According to PBE, ordered Hf₀.₅Zr₀.₅S₂ in P4̄m2, No. 115 has a volume of 20.7 Å³/atom.
At the SevenNet-l3i5 (machine-learned potential) level, GaAg₄Cu₂Si in R3̄m, No. 166 shows a volume of 15.9 Å³/atom.
At the LDA level, Zn₅CdO₆ in Cm, No. 8 shows a volume of 12.1 Å³/atom.
At the MACE-MPA-0 (machine-learned potential) level, VNb₂TaC₂ in Cm, No. 8 (under uniaxial strain of +3.6% in the [100] direction) shows a volume of 13.4 Å³/atom.
According to MACE-MPA-0 (machine-learned potential), GaAuSe₂ in P3m1, No. 156 has a volume of 26.3 Å³/atom.
According to LDA, nevskite (bismuth monoselenide) (biaxially strained by +1% in the (0001) plane) has a volume of 28.5 Å³/atom. When unstrained BiSe (Fm-3m) is measured, the volume is 26.87 Å³/atom (diffraction).
At the r²SCAN level, C40 VSi2 in P6422 (-1.6% uniaxial strain along [11-20]) shows a volume of 12.4 Å³/atom. In the lab, unstrained VSi2 (P6422) shows a volume of 12.82 Å³/atom (diffraction).
According to PET-MAD-S 1.6 (machine-learned potential), Ti₂HfO₆ in C222, No. 21 (pressurized to 1 GPa) has a volume of 20.9 Å³/atom.
At the PBE level, L12 ScGa3 in Pm-3m shows a volume of 17.5 Å³/atom. When ScGa3 (Pm-3m) is measured, the volume is 17.17 Å³/atom (diffraction).
At the PBE level, Cr₃Te₄ in C2/m, No. 12 shows a volume of 24.7 Å³/atom.
At the PBEsol level, kesterite copper zinc tin selenide in I4̄, No. 82 (biaxially strained by -1% in the (001) plane) shows a volume of 22.9 Å³/atom. Experimentally, unstrained Cu2ZnSnSe4 (I-42m) has a volume of 22.93 Å³/atom (diffraction).
At the rSCAN level, Cd₂Pt in Fm3̄m, No. 225 shows a volume of 21.6 Å³/atom.
At the PBEsol level, Ir₃WO₈ in C2/m, No. 12 (biaxially strained by -0.75% in the (100) plane) shows a volume of 10.8 Å³/atom.
According to r2SCAN+D4, w-aluminium nitride (biaxially strained by +2% in the (0001) plane) has a volume of 10.6 Å³/atom. Measurements on unstrained AlN (P63mc) find a volume of 10.43 Å³/atom (diffraction).
At the rigid-ion Morse (force field) level, Ba2SrTi3O9 in Cmmm (+1.5% biaxial strain in the (001) plane) shows a volume of 12.8 Å³/atom.
According to MACE-MPA-0 (machine-learned potential), WC in P63mc (+2.4% biaxial strain in the (0001) plane) has a volume of 12.4 Å³/atom. Experiment gives unstrained WC (P-6m2) a volume of 10.38 Å³/atom (diffraction).